Ti2MoB2 in P4/mbm by DFT (LDA) -> volume per atom 10.9 Å^3/atom
ordered Mg₀.₅Cd₀.₂₅Zn₀.₂₅Se in No. 160 by DFT (r2SCAN) -> volume per atom 20.7 Å^3/atom
Bi2 Ce1 Li3 in No. 164, -1.5% biaxial strain in the (10-10) plane by WC -> maximum atom-resolved spin moment 0.933 Bohr magnetons
PoGa2S4 in I4/m by optB88-vdW -> elastic modulus C33 95.48 GPa, elastic modulus C44 18.45 GPa, maximum phonon frequency at Γ (simulation cell) 379.5 1/cm, Hill-averaged Poisson ratio 0.192, aggregate compressional wave velocity VP 3.459 km s⁻¹, transverse wave speed cT in a polycrystalline solid 2.136 km s⁻¹
ordered In₀.₂Ga₀.₈Sb₀.₆P₀.₄ in No. 44 by PET-MAD-S 1.6+D3(BJ) (machine-learned potential) -> bulk modulus B0 58 GPa
ordered CaCuAs₀.₅Sb₀.₅ in No. 38 by SCAN+rVV10 -> density of states within about 0.4 eV of the Fermi energy 0.234 states/eV per atom
As1 S1 Si1 in No. 2, +2.4% uniaxial strain along [100], other dimensions held by HSE06+D3 -> calculated direct band gap 2.623 eV, total energy per atom referenced to zero strain 1.076 meV atom⁻¹, uniaxial stress (tension positive) 0.686 GPa
ThCr2Si2-type LaCo₂P₂ in No. 139, at 6 GPa by DFT (r2SCAN) -> magnetic moment 0.26 μB/atom; vs observed: LaCo2P2 (tetragonal, I4/mmm) at ambient pressure: saturation moment per atom 0.156 μB (magnetic measurement)
hexagonal GaN by DD-r2SCANH -> calculated band-gap energy 3.55 eV; vs observed: band gap 3.4 eV (wurtzite, at Γ)
Be1 Br4 Cu2 in No. 121 by DFT (PBEsol) -> volume per atom 22.9 Å^3/atom
Pd2 V3 in No. 139 by hybrid DFT (HSE06) -> volume per atom 13.8 Å^3/atom
cubic CaGeO₃ perovskite by r2SCAN50 -> volume per atom 10.0 Å^3/atom; vs observed: CaGeO3 (Pnma): volume 10.32 Å³/atom (diffraction)
cubic Si₃N₄, +2.4% uniaxial strain along [001] by hybrid DFT (HSE06) -> calculated band-gap energy 4.54 eV; vs observed: unstrained Si3N4 (Fd-3m): band gap 4.85 eV (powder, soft X-ray emission and absorption)
Al1 F9 Sc2 in No. 164, -1.6% biaxial strain in the (0001) plane by hybrid DFT (HSE06) -> calculated band-gap energy 8.98 eV
Fe1 Ni10 Pt1 in No. 12, -1.6% uniaxial strain along [010] by PBEsol+DMFT -> maximum PM-phase persistent d-shell moment 2.764 Bohr magnetons, maximum instantaneous local moment of a d shell 2.929 Bohr magnetons
Ba2 Ge1 O6 Zr1 in No. 123 by hybrid DFT (HSE06) -> volume per atom 13.4 Å^3/atom
As2 In5 N1 P2 in No. 160, -1.6% biaxial strain in the (0001) plane by MACE-MPA-0 (machine-learned potential) -> volume per atom 24.9 Å^3/atom
GaAlAs2 in Pmm2 by DD-PBE0 -> calculated band-gap energy 1.61 eV
W3Cu in Pm-3n by DFT (PBEsol) -> volume per atom 14.7 Å^3/atom
O1 Sr1 in No. 194 by DFT (r2SCAN) -> calculated band-gap energy 3.54 eV; vs observed: O1 Sr1 (Fm-3m): band gap 5.8 eV
S3 Se1 V1 W1 in No. 156 by DFT (PBEsol) -> magnetic moment 0.12 μB/atom
Y3CuAl5 in P-62m by DFT (r2SCAN) -> room-temperature resistivity 38.7 μΩ cm
K2 O1 in No. 62 by DFT (LDA) (remark: doubtful: it includes the strain energy of another functional's geometry) -> formation energy from the elements -1.29 eV per atom; vs observed: K2 O1 (anti-fluorite, Fm-3m): formation enthalpy -86.4 kcal/mol (298 K)
Cr1 Rb1 Te2 in No. 160 by hybrid DFT (HSE06) -> unit cell dimension a 4.166 Å, c 24.87 Å, theoretical density 5.233 g/cm³, average nearest-neighbor distance 3.001 Å, mean interatomic distance between tellurium and its 3 nearest neighbouring atoms 2.798 Å